Crystal; Space group; Case; Theory; Remark; Result; measured
hexagonal Cs₂Zn₃N₂Te; P6/mmm; -; DFT (PBEsol); doubtful: it includes the strain energy of another functional's geometry; energy of formation -0.2 eV per atom; -
orthorhombic RuPtCu₂Al₈; C222; -; PET-MAD-S 1.6 (machine-learned potential); -; energy of formation -0.4 eV per atom; -
hexagonal GaTaC₂; P6₃mc; -; r2SCAN meta-GGA; -; computed band gap 0.7 eV; -
TiMoRu3Co3; P4mm; at 4 GPa; r2SCAN meta-GGA; -; volume 13 Å³ per atom; -
orthorhombic Ta₃VO₁₀; Amm2; -; r2SCAN meta-GGA; -; longest distance from Ta to its first shell of neighbours 2.017 Å; -
LuScTa2O8; C2; -; r²SCAN+rVV10; doubtful; mean electron mass 2.06 electron masses; -
tetragonal Fe₄CoNi₃; P4mm; (100) plane strained biaxially by +1.2%; DFT (PBEsol); -; volume 11 Å³ per atom; -
h-boron nitride; -; uniaxial strain ∥ [11-20]: +1.6%; non-SCC DFTB+LJ (tight binding); doubtful; hole mass (harmonic mean over directions) 0.976 m_e; -
TaWGe2Si2; Cm; -; DFT (PBEsol); -; volume 15 Å³ per atom; -
MoTe₂ (molybdenum ditelluride); -; ultrathin sheet, -2% in-plane uniaxial strain perpendicular to the shortest lattice vector; DFT (PBE); -; "lattice constant a 3.516 Å; lattice constant b 6.233 Å; mean distance to the nearest neighbour 2.754 Å; height between the outermost atoms 4.180 Å; shortest distance from Mo to its first shell of neighbours 2.721 Å; longest distance from Mo to its first shell of neighbours 2.850 Å"; -
rhombohedral Ni₄AgCuSn₂; R-3m; uniaxial strain ∥ [1-100]: +2.4%; DFT (PBE); -; volume 14 Å³ per atom; -
cubic CoRh₂; Fm-3m; -; SevenNet-0 (machine-learned potential); -; "shear modulus (Hill average) 22.07 GPa; Young's modulus (Hill average) 63.15 GPa; elastic constant C11 203.6 GPa; elastic constant C12 124.7 GPa; elastic constant C44 14.65 GPa; Poisson's ratio (Hill average) 0.430"; -
Ag3In2CoO6; C2/m; -; DFT-LDA; doubtful: the gap is so narrow that the bands may be inverted; mean electron mass 0.40 electron masses; -
BiSbTe₃; -; ultrathin sheet; MACE-MPA-0 (machine-learned potential); -; lowest optical phonon at the zone centre (negative if imaginary) 37.77 cm⁻¹; -
BiFe2SbO6; Cm; -; DFT (PBE); doubtful; "density of states within about 0.2 eV of the Fermi level 0.118 states/eV per atom; spin polarisation near the Fermi level -12.59 %"; -
rhombohedral In₂Ga₂NAs₃; R3m; -; PET-OMat-S (machine-learned potential); -; lowest optical phonon at the zone centre (negative if imaginary) 37.84 cm⁻¹; -
rhombohedral Li₄BiNi₃O₈; R-3m; -; r2SCAN meta-GGA; -; largest spin moment on one atom 1.460 μB; -
Ga4PbSi; R3m; -; MACE-MPA-0 (machine-learned potential); -; "shear modulus (Hill average) 6.31 GPa; Young's modulus (Hill average) 18.01 GPa; elastic constant C11 46.68 GPa; elastic constant C12 34.06 GPa; elastic constant C13 39.48 GPa; elastic constant C33 46.57 GPa"; -
cubic Cu₄MnF₇; F-43m; -; r2SCAN meta-GGA; -; net moment 0.3 μB per atom; -
hexagonal Cu₃V₂Sb₄; P6₃/mmc; uniaxial strain ∥ [1-100]: -0.75%; r2SCAN meta-GGA; -; "density of states within about 0.4 eV of the Fermi level 0.429 states/eV per atom; energy relative to the unstrained cell 0.583 meV/atom; uniaxial stress, positive in tension -1.219 GPa"; -
B2 RuZr; -; -; DFT (PBE); -; "density of states within about 0.2 eV of the Fermi level 0.298 states/eV per atom; mean Fermi velocity 6.364 10⁵ m/s"; -
rhombohedral ordered HgSe₀.₅Te₀.₅; R3m; (10-10) plane strained biaxially by +2%; DFT (PBEsol); -; "energy relative to the unstrained cell 4.651 meV/atom; mean in-plane stress, positive in tension 1.208 GPa"; -
In2AlN3; Cmc21; +3% biaxial strain in the (001) plane; DFT (PBE); -; volume 15 Å³ per atom; -
Ge7Si; P3m1; -1.5% uniaxial strain along [11-20]; r2SCAN meta-GGA; without LO-TO splitting; top optical phonon 402 cm⁻¹; -
rhombohedral CdPbSSe; R3m; (0001) plane strained biaxially by +1.6%; DFT (PBE); -; volume 26 Å³ per atom; -
tetragonal NaYBi₆; P4/mmm; -; PET-OMAD-S (machine-learned potential); -; lowest optical phonon at the zone centre (negative if imaginary) 37.19 cm⁻¹; -
monoclinic ordered ZnGe₀.₅Si₀.₅N₂; P2₁; (001) plane strained biaxially by +1%; DFT-LDA; -; "energy relative to the unstrained cell 2.584 meV/atom; mean in-plane stress, positive in tension 4.046 GPa"; -
rhombohedral Bi₃Se₄; R-3m; -; GFN1-xTB (tight binding); -; volume 26 Å³ per atom; volume = 29.67 Å³/atom (diffraction)
orthorhombic TiCuAl₂; Imm2; uniaxial strain ∥ [010]: +1.5%; SevenNet-0 (machine-learned potential); -; "energy relative to the unstrained cell 0.531 meV/atom; uniaxial stress, positive in tension 0.780 GPa"; -
tetragonal ordered Ge₀.₅Si₀.₅O₂; P-42₁m; -; DFT (PBE); -; "lattice constant a 4.354 Å; lattice constant c 5.611 Å; density 5.141 g/cm³; mean distance to the nearest neighbour 1.804 Å"; -
orthorhombic Hf₃SnO₈; Amm2; -; MACE-MPA-0 (machine-learned potential); -; volume 11 Å³ per atom; -
ZrCrN2; P4/mmm; -; DFT (PBE); -; "density of states within about 0.2 eV of the Fermi level 0.347 states/eV per atom; mean Fermi velocity 5.862 10⁵ m/s; spin polarisation near the Fermi level 15.19 %; largest spin moment on one atom 2.598 μB"; -